Simulation summary

AlCsSi (P6_3/mmc)
functional: revPBE0
calculated minimum direct band gap: 1.308 eV

SiS (silicon monosulfide) (Cmc2_1), under biaxial strain of +2% in the (010) plane
functional: HSE06+D3(BJ)
remark: doubtful
calculated minimum direct band gap: 0.724 eV

Ti4C2AsP (P-6m2), on the lattice of Ti4C2SbP
functional: HISS
near-Fermi-level density of states (DOS, window half-width ≈ 0.2 eV): 0.525 states/eV per atom

BaIn2Y (P4/mmm)
functional: HSE06
ΔHf: -0.54 eV atom⁻¹

AgCa2GaRh (Imm2), using the Ca2RhCuGa cell parameters
functional: HSE06
calculated VBM–CBM gap: 0.00 eV

ZnSnSb2 (I-42d), -2% uniaxial strain along [110]
functional: HSE06
calculated minimum direct band gap: 0.417 eV
experiment: unstrained ZnSnSb2 (I-42d): band gap = 0.4 eV

CuPSr (F-43m)
functional: PBEsol+D3(BJ)
average volume per atom: 21.4 Å³/atom

CsRb2Se4Ta (I-42m)
functional: r2SCANh
calculated VBM–CBM gap: 3.00 eV